Calculated properties

ordered AlTe0.25Se0.5S0.25 (space group P3m1, No. 156) was studied in PBE+D3(BJ), where its minimum optical phonon frequency ω_min at the Γ point (imaginary modes negative) equals 22.74 cm-1. ordered Ba0.5Sr0.5F2 (space group P4/mmm, No. 123) (under biaxial strain of -1% in the (100) plane) was studied in PBE, where its strain energy equals 1.186 meV atom⁻¹ and its ⟨σ_∥⟩ (tension positive) equals -1.039 GPa. Within r2SCAN+D3(BJ), β-magnesium dichloride (space group P-3m1, No. 164) (under biaxial strain of +0.5% in the (0001) plane) is found to have a conduction-band effective mass of 0.38 m0. AlGa2LuO6 (space group R3, No. 146) was studied in MACE-MPA-0+D3(BJ) (machine-learned potential), where its elastic tensor component C44 equals 81.08 GPa, its ν_H equals 0.304, its polycrystalline P-wave velocity equals 6.505 km s⁻¹, its S-wave velocity of the polycrystalline material equals 3.451 km s⁻¹ and its θ_D^el equals 529.2 K. Nb4CN2 (space group I4/mmm) (+1.5% biaxial strain in the (001) plane) was studied in PET-OMAD-S (machine-learned potential), where its average volume per atom equals 12.1 Å³/atom. A two-dimensional (2D) nanosheet of ordered In0.5Ga0.5Te was studied in r2SCAN, where its computed smallest valence-to-conduction band gap at the same k-point equals 1.873 eV. zinc-blende indium(III) phosphide (under biaxial strain of -0.5% in the (001) plane) was studied in PET-OMAD-S+D3(BJ) (machine-learned potential), where its minimum optical phonon frequency ω_min at the Γ point (imaginary modes negative) equals 308.7 cm-1. VTaC2 (space group P-6m2, No. 187) (+1% uniaxial strain parallel to [0001]) was studied in PBE, where its density of states within about 0.2 eV of the Fermi energy equals 0.488 states/eV per atom, its strain energy equals 1.022 meV atom⁻¹ and its uniaxial stress (tension positive) equals 3.402 GPa. In experiments on InS (Pnnm), the formation enthalpy is -33 kcal/mol (298 K). Within PBEsol, indium monosulfide (space group P63mc, No. 186) is found to have a formation enthalpy of -0.30 eV per atom. Within SCAN, half-Heusler MnPdSb (space group F-43m) (spins alternating (001) planes) (remark: doubtful: it includes the strain energy of another functional's geometry) is found to have an energy referenced to the solution from a ferromagnetic initial guess of 115.7 meV per Mn atom. Experiment gives BP (F-43m) a volume of 11.77 Å³/atom (diffraction). Within vdW-DF-C09, wurtzite BP (space group P63mc) is found to have an average volume per atom of 11.9 Å³/atom. LiNaSe (space group P4/nmm, No. 129) was studied in PET-MAD-S 1.6+D3(BJ) (machine-learned potential), where its elastic tensor component C44 equals 20.86 GPa, its ν_H equals 0.235, its polycrystalline P-wave velocity equals 4.498 km s⁻¹, its S-wave velocity of the polycrystalline material equals 2.647 km s⁻¹ and its θ_D^el equals 316.5 K. Fe6CoPt (space group P4/mmm) was studied in EAM (force field), where its G_VRH equals 85.37 GPa, its Hill-averaged Young's modulus equals 225.5 GPa, its elastic tensor component C11 equals 363.4 GPa, its elastic tensor component C12 equals 96.61 GPa, its elastic tensor component C13 equals 178.1 GPa and its elastic tensor component C33 equals 257.1 GPa. In the lab, unstrained Te (P3121) shows a band gap of 0.33 eV. trigonal tellurium (under biaxial strain of -2.4% in the (0001) plane) was studied in r2SCAN+D3(BJ) (remark: doubtful: the gap is so narrow that the bands may be crossed or inverted), where its computed energy band gap equals 0.11 eV. Within SevenNet-l3i5+D3(BJ) (machine-learned potential), ordered InP0.5As0.5 (space group P-4m2, No. 115) is found to have an average volume per atom of 27.1 Å³/atom. FeCu6GeS8 (space group F-43m, No. 216) (under biaxial strain of -2.4% in the (001) plane) was studied in PBE, where its computed energy band gap equals 0.00 eV.